Simulation summary

DFT (PBEsol) gives PtNi₃Al₄ (R3) (+1% [0001] uniaxial strain) a V/N of 13 Å^3/atom.
PBE+U gives Ba₂Fe₃AgO₆ (Fmmm) a total magnetic moment per atom of 0.0 μ_B/atom.
DFT (PBEsol) gives LiNiO2 (Imma) an E_f of -1.4 eV per atom. In the lab, LiNiO2 (R-3m) shows a formation enthalpy of -593.2 kJ/mol, or -1.537 eV/atom (powder, 298 K, high-temperature oxide melt drop solution calorimetry).
PBE+D3(BJ) gives Ga₂SbBi (P4mm) an E_f of 0.0 eV per atom.
r2SCAN meta-GGA gives Si₄GeSn₃ (P2) (uniaxial ε_[010] = +3%, ε⊥ = 0) a mean NN distance of 2.512 Å, a minimum first-shell coordination distance d_min of Ge of 2.491 Å and a d_max from Ge to its first coordination shell of 2.648 Å.
MACE-MPA-0 (machine-learned potential) gives ZrVN2 (P4/mmm) (on the lattice of ZrTiN2) a bulk elastic modulus of 190 GPa.
rigid-ion Morse (force field) predicts that MgMnO₂ (P3m1) (remark: not the ground state) has a frequency of the lowest Γ-point optical mode (negative values denote imaginary frequencies) of 130.6 cm-1.
DFT (PBE) gives Ge4STeSe2 (Pm) (-1.5% biaxial strain in the (001) plane) a me* of 0.26 mₑ.
DFT (PBEsol) gives AlB2-type calcium disilicide a density of states N(E) averaged over approximately EF ± 0.2 eV of 0.509 states/eV per atom, a mean Fermi speed of 6.624 10⁵ m/s and a ΔE (vs. R3̄m phase) of 56.55 meV per atom.
DFT-LDA predicts that NbMo₄ (I4/mmm) (remark: doubtful) has a density of states N(E) averaged over approximately EF ± 0.2 eV of 0.896 states/eV per atom.
PET-OMat-S (machine-learned potential) gives LaCu₂ (P6/mmm) a V/N of 21 Å^3/atom. Experimentally, it has a volume of 20.81 Å³/atom (diffraction).
DFT (PBEsol) gives Pb₃S₂Se (I4/mmm) (under biaxial strain of +0.5% in the (001) plane) a V/N of 27 Å^3/atom.
PBE+D3(BJ) gives WMoS₄ (P6̄m2) (under biaxial strain of -1.5% in the (0001) plane) a directionally averaged hole effective mass (harmonic mean) of 0.741 mₑ, a strain-induced change in total energy of 7.660 meV per atom and a mean in-plane stress (negative in compression) of -4.651 GPa.
DFT (PBE) predicts that a sheet of BiSbTe₃ has an E_f of -0.2 eV per atom.
DFT-LDA predicts that PbSnO2 (P4/nmm) (+0.8% biaxial strain in the (001) plane) has a calculated direct gap Eg,dir of 1.660 eV.
r2SCAN meta-GGA predicts that B33 ZrNi (Cmcm) (-2.4% biaxial strain in the (001) plane) has a d_max from Ni to its first coordination shell of 2.714 Å and an out-of-plane strain normal to (001) of 2.859 %.